DFT results

At the PET-OMAD-S (machine-learned potential) level, zirconium(IV) molybdate in Pmn2_1, no. 31 (under uniaxial strain of +2% in the [010] direction) shows a mean atomic volume of 18.2 Å³/atom. Experiment gives unstrained ZrMo2O8 (Pmn21) a volume of 17.87 Å³/atom (diffraction).

According to GGA-PBEsol, BeMgGe2P4 in I-4, no. 82 ((110) in-plane biaxial strain of -2%) has a ΔE vs. the undeformed cell of 7.776 meV atom⁻¹ and a mean in-plane stress σ_∥ (positive = tensile) of -3.209 GPa.

At the r2SCAN+rVV10 level, GaAgTi2 in Fm-3m, no. 225 shows a ΔE_f of -0.19 eV/atom.

According to PET-OMat-S (machine-learned potential), Pt5V in Cmmm, no. 65 has a lowest zone-center optical phonon frequency (negative if imaginary) of 88.30 1/cm.

According to HSEsol, Ta2Al in I4/mmm (remark: without LO-TO splitting) has a highest optical phonon frequency at Γ of 312 1/cm.

According to rigid-ion Morse (force field), SrMg2Ti2O7 in Imm2 (at 12 GPa) (remark: doubtful) has a mean atomic volume of 10.5 Å³/atom.

At the r²SCAN level, FeTiO3 in Amm2, no. 38 shows a largest single-site spin moment (m_max) of 3.533 Bohr magnetons. When FeTiO3 (ilmenite, R-3) is measured, the ordered moment is 4 μB (for Fe).

According to GGA-PBEsol, Zn2Sr in Imma, no. 74 (constrained to the SrAl2 lattice) has a D(E) averaged from about 0.4 eV below to about 0.4 eV above E_F of 0.655 states/eV per atom and a direction-averaged ρλ of 20.32 10⁻¹⁶ Ω m².

According to DSH, Sn4HfS6Se4 in P3m1, no. 156 ((0001) in-plane biaxial strain of -1.5%) has a theoretical smallest direct gap of 2.026 eV.

According to GGA-PBEsol, AlGa2N2As in P3m1, no. 156 has a C33 of 253.7 GPa, a C44 of 32.57 GPa, a VRH Poisson's ratio of 0.317, a Vickers hardness H_V from an empirical formula of 7.507 GPa, a longitudinal sound velocity v_l (polycrystalline) of 5.942 km s⁻¹ and a shear sound speed (polycrystalline) of 3.078 km s⁻¹.

At the GGA-PBEsol level, Al2ZrSr3O9 in P-3m1, no. 164 shows a D(E) averaged from about 0.4 eV below to about 0.4 eV above E_F of 0.560 states/eV per atom, a G_H of 87.56 GPa, an E_VRH of 221.8 GPa, a C11 of 274.2 GPa, a C12 of 100.2 GPa and a C13 of 103.5 GPa.

According to GGA-PBEsol, CuMoBa2N in P4/mmm, no. 123 has a ΔE_f of 0.06 eV/atom.

At the r²SCAN level, HfZrAs2S2 in Imm2 shows a ΔE_f of -1.40 eV/atom.

At the PET-OMAD-S (machine-learned potential) level, MgB2GeO6 in R-3, no. 148 shows a C44 of 75.16 GPa, a VRH Poisson's ratio of 0.233, a longitudinal sound velocity v_l (polycrystalline) of 8.481 km s⁻¹, a shear sound speed (polycrystalline) of 5.004 km s⁻¹ and an elastic Debye temperature θ_D of 801.5 K.

According to HSE06, Sn3Zn4GeN8 in P1, no. 1 has a mean Sn–neighbor distance (4 nearest neighbors) of 2.052 Å.

According to AFQMC, BaMgO2 in P4/nmm has a cohesive energy E_c of 5.086 eV/atom.